Computed values

At the DFT-r2SCAN level, PbSnSe2 (space group R-3m) shows a cell parameter a of 4.312 Å, a lattice constant c of 21.14 Å, a density of 7.078 g cm⁻³, a mean distance to the closest neighbouring atom of 3.034 Å, a minimum first-shell distance around Sn of 3.018 Å and a distance from tin to the furthest atom in its first coordination sphere of 3.018 Å.
When FePd (P4/mmm) is measured, the ordered moment is 3.01 μB (for Fe, extrapolated from room temperature to 0 K, by neutron diffraction). At the DFT-PBEsol level, L10 iron palladium (space group P4/mmm) (spins antiparallel between neighbouring (001) planes) shows a DOS near EF (about ±0.4 eV) of 1.026 states/eV per atom, a largest local magnetic moment (spin contribution) of 2.900 Bohr magnetons and a relative energy vs. the run started from ferromagnetic order of 74.84 meV per Fe atom.
According to SevenNet-0 (machine-learned potential), Co4B3 (space group C2/c) has a lowest q = 0 optical phonon frequency ν_opt (minus sign if imaginary) of 104.9 cm-1.
According to GFN1-xTB (tight binding), GeSi2N4 (space group Pm) (-0.8% biaxial strain in the (001) plane) has a mean atomic volume of 11.7 Å3/atom.
According to DFT (LDA), MoCu5 (space group R-3c) has a DOS near EF (about ±0.4 eV) of 0.757 states/eV per atom.
According to DFT-PBEsol, Sr2TiSnO6 (space group Fm-3m) has a cell parameter a of 7.961 Å, a density of 5.764 g cm⁻³, a mean distance to the closest neighbouring atom of 2.126 Å, a minimum first-shell distance around Ti of 1.942 Å and a distance from titanium to the furthest atom in its first coordination sphere of 1.942 Å.
At the rev-vdW-DF2 level, CaMgZn4As4 (space group P2/m) (shear strain of +2.25% between the [100] and [010] directions) (remark: doubtful: the gap is so narrow that the bands may be crossed or inverted) shows a theoretical smallest valence-to-conduction band gap at the same k-point of 0.172 eV.
At the MACE-MPA-0 (machine-learned potential) level, GeSi5C5Sn (space group Cm) shows a lowest q = 0 optical phonon frequency ν_opt (minus sign if imaginary) of 119.7 cm-1.
At the DFT-PBEsol level, MnFe4Pt5 (space group P2/m) (remark: not the ground state) shows a mean atomic volume of 13.6 Å3/atom.
Experimentally, CuCl (F-43m) has a bulk modulus of 38.1 GPa (powder, high-pressure neutron diffraction). At the DFT-PBEsol level, wurtzite copper(I) chloride (space group P63mc) (remark: doubtful) shows an incompressibility of 61 GPa.
According to DFT-PBE, TiWO5 (space group Pmn21) (-1.6% isotropic strain within the (001) plane) has a cell parameter a of 3.741 Å, a unit cell dimension b of 3.877 Å, a lattice constant c of 12.83 Å, a density of 5.563 g cm⁻³, a mean distance to the closest neighbouring atom of 1.805 Å and a minimum first-shell distance around O of 1.699 Å.
According to MACE-MPA-0 (machine-learned potential), Ce2YLuO6 (space group Pm) (remark: without LO-TO splitting) has a highest-frequency Γ mode without LO–TO splitting of 503 cm-1.
At the DFT-r2SCAN level, Sc2GeSiO7 (space group Cm) shows a theoretical smallest valence-to-conduction band gap at the same k-point of 5.180 eV.
According to DFT-PBE, InGa2AlO6 (space group R3) has a theoretical smallest valence-to-conduction band gap at the same k-point of 2.810 eV.
According to DFT-PBE, PtPd3GeSi3 (space group Pm) has a density of 8.966 g cm⁻³, a mean distance to the closest neighbouring atom of 2.459 Å, a cell parameter a of 5.688 Å, a unit cell dimension b of 3.547 Å, a lattice constant c of 6.163 Å and a β (conventional cell) of 90.16 degrees.
At the DFT-r2SCAN level, InAgO (space group Cmme) (P = 15 GPa) shows a DOS near EF (about ±0.4 eV) of 0.143 states/eV per atom.
In the lab, Co (P63/mmc) shows an ordered moment of 1.72 μB (for Co, 0 K, neutron diffraction). At the DFT-r2SCAN level, hcp cobalt (space group P63/mmc) shows a DOS near EF (about ±0.2 eV) of 0.803 states/eV per atom, a mean Fermi speed of 3.934 10⁵ m/s, a spin polarization ratio near the Fermi energy of -69.40 % and a largest local magnetic moment (spin contribution) of 1.806 Bohr magnetons.
According to DFT-PBEsol, Fe2PtNi (space group Pmmm) has a DOS near EF (about ±0.2 eV) of 0.653 states/eV per atom, a spin polarization ratio near the Fermi energy of -47.66 % and a largest local magnetic moment (spin contribution) of 2.783 Bohr magnetons.
At the rev-vdW-DF2 level, ordered Ge0.5Sn2.5N4 (space group Pm) (remark: doubtful) shows a mh* (harmonic average over directions) of 2.103 m₀.
According to BLYP, a 2D sheet of InGe2SbS5 (remark: doubtful) has an E_vac − E_CBM of 4.27 eV.
At the DFT (LDA) level, Pt2Pd2GeSi3 (space group Pm) (-4.5% biaxial strain in the (001) plane, other dimensions held) shows a mean distance to the closest neighbouring atom of 2.369 Å, a minimum first-shell distance around Ge of 2.435 Å and a distance from germanium to the furthest atom in its first coordination sphere of 2.661 Å.
According to PW91, TiZrC2 (space group P63mc) has a theoretical smallest valence-to-conduction band gap at the same k-point of 0.550 eV.
According to DFT-PBE, ordered Ge0.25Si0.75O2 (space group C2/m) (+1.5% isotropic strain within the (010) plane) has a mh* (harmonic average over directions) of 1.377 m₀.
According to DFT-PBE, a 2D sheet of cadmium oxide (in-plane εxx = εyy = -1.2%) has an electron work function of 4.14 eV.
According to DFT (LDA), ordered Cd0.125Mg0.875 (space group P-6m2) (remark: doubtful) has a DOS near EF (about ±0.2 eV) of 0.313 states/eV per atom.
According to DFT-PBE, ordered SrZr0.5Ti0.5O3 (space group Amm2) (Amm2 symmetry before relaxation) has a Voigt–Reuss–Hill shear modulus of 51.52 GPa, an isotropic Young's modulus in the Voigt–Reuss–Hill (VRH) scheme of 135.6 GPa, a Voigt-Reuss-Hill Poisson ratio ν_VRH of 0.316, a vL (polycrystal) of 6.193 km s⁻¹ and a transverse elastic wave velocity in the polycrystal of 3.212 km s⁻¹.
At the DFT-PBE level, CrNiAs8 (space group P-31c) shows a total magnetic moment per atom of 0.18 μB per atom.
At the DFT-r2SCAN level, La2BiAlO6 (space group P4/mmm) (P = 3 GPa) (remark: doubtful) shows a DOS near EF (about ±0.2 eV) of 0.285 states/eV per atom.
Experimentally, GaS (P63/mmc) has a volume of 21.57 Å³/atom (diffraction). According to vdW-DF-cx, gallium(II) sulfide (space group Fm-3m) has a mean atomic volume of 17.6 Å3/atom.
At the HSE06@PBE level, InGaAlP3 (space group P3m1) (biaxially strained by +2% in the (0001) plane, cell otherwise fixed) shows a theoretical E_gap of 1.72 eV.
According to PET-OMat-S (machine-learned potential), SnZnSeTe (space group Pm) has a formation energy from the elements of -0.35 eV/atom.
At the GFN1-xTB (tight binding) level, wurtzite aluminum arsenide shows a lowest q = 0 optical phonon frequency ν_opt (minus sign if imaginary) of 38.37 cm-1.